Computed values

Ta-Nb-Ni compound TaNbNi3 (P4mm), SL with (m, n) = (1, 1) by DFT-LDA (remark: doubtful: it includes the strain energy of another functional's geometry) => formation energy per atom -0.26 eV/atom
Ti-Fe-Al-Ga compound Ti2Fe4AlGa (P4/mmm), SL with (m, n) = (1, 1) by PET-OMat-S (machine-learned potential) => formation energy per atom -0.34 eV/atom
SnTeSe (P3m1), 1 + 1 superlattice by rev-vdW-DF2 => atomic volume 28.1 A^3/atom
strontium rhodium nickel antimonide SrRhNiSb2 (P4/nmm) by HSE06 hybrid DFT => N(E) within ~0.4 eV of EF 0.464 states/eV per atom
LaFeC2 (Cc) by r2SCAN meta-GGA => N(E) within ~0.4 eV of EF 0.397 states/eV per atom, spin polarization near the Fermi level -45.02 %, maximum local spin moment 1.599 μB
Zr-Sc-Co-Ga compound Zr2Sc2Co3Ga (P4mm), SL with (m, n) = (2, 2) by DFT-LDA (remark: doubtful: it includes the strain energy of another functional's geometry) => formation energy per atom -0.42 eV/atom
LaFeGe3 (I4mm) by HSE06 hybrid DFT => theoretical band gap Eg 0.00 eV
V2InC (P63/mmc) by vdW-DF => N(E) within ~0.4 eV of EF 0.702 states/eV per atom
Co6NiPt (P4/mmm), 2 + 2 superlattice by EAM (force field) => atomic volume 11.6 A^3/atom
Mg-Ru-Ag compound Mg2RuAg (P4/mmm) by r2SCAN meta-GGA => formation energy per atom -0.04 eV/atom
Nb-Pd compound NbPd4 (I4/m) by DFT (PBEsol) => formation energy per atom -0.38 eV/atom
Sc3InSe3S3 (R3), SL with (m, n) = (2, 2) by HSE06 hybrid DFT => atomic volume 22.9 A^3/atom
Ti-Cu compound TiCu2 (P6/mmm) by EAM (force field) => atomic volume 14.0 A^3/atom
cubic BAs (F-43m) by DFT-LDA => atomic volume 13.4 A^3/atom; vs experiment: volume 13.63 Å³/atom (diffraction)
Fe-Co compound Fe3Co (Pmmn) by HSE06 hybrid DFT (remark: doubtful: it relaxed to a cell whose proportions differ from the given one's by over 8%) => magnetic moment 2.73 μB per atom; vs experiment: Fe3Co (phase not stated): saturation moment per atom 2.5 μB (approximate peak value of Fe-Co alloys near this composition)
Ca2In2S5, sheet, two layers, turned 180°, S over S by HSE12 => IP 6.43 eV